SnSe2 (P-3m1): theory against experiment

### Volume
| source | value | notes |
|---|---|---|
| PBE | 30.32 Å³/atom | calculated |
| HSE06 | 29.3 Å³/atom | calculated |
| measured | 25.73 Å³/atom | diffraction |
| measured | 25.74 Å³/atom | diffraction |

### Formation energy
| source | value | notes |
|---|---|---|
| PBE | -0.342 eV/atom | calculated |
| HSE06 | -0.393 eV/atom | calculated |
| measured | -125 kJ/mol, or -0.432 eV/atom | formation enthalpy, 298 K |
| measured | -124.7 kJ/mol, or -0.4308 eV/atom | formation enthalpy, 298 K |

### Direct gap
| source | value | notes |
|---|---|---|
| HSE06 | 1.86 eV | calculated |
| PBE | 1.08 eV | calculated |
| measured | 1.62 eV | smallest direct gap, CdI2 type (C6), direct transition, optical absorption |
| measured | 1.97 eV | smallest direct gap, CdI2 type, single crystal, 77 K, allowed direct transitions, optical absorption edge |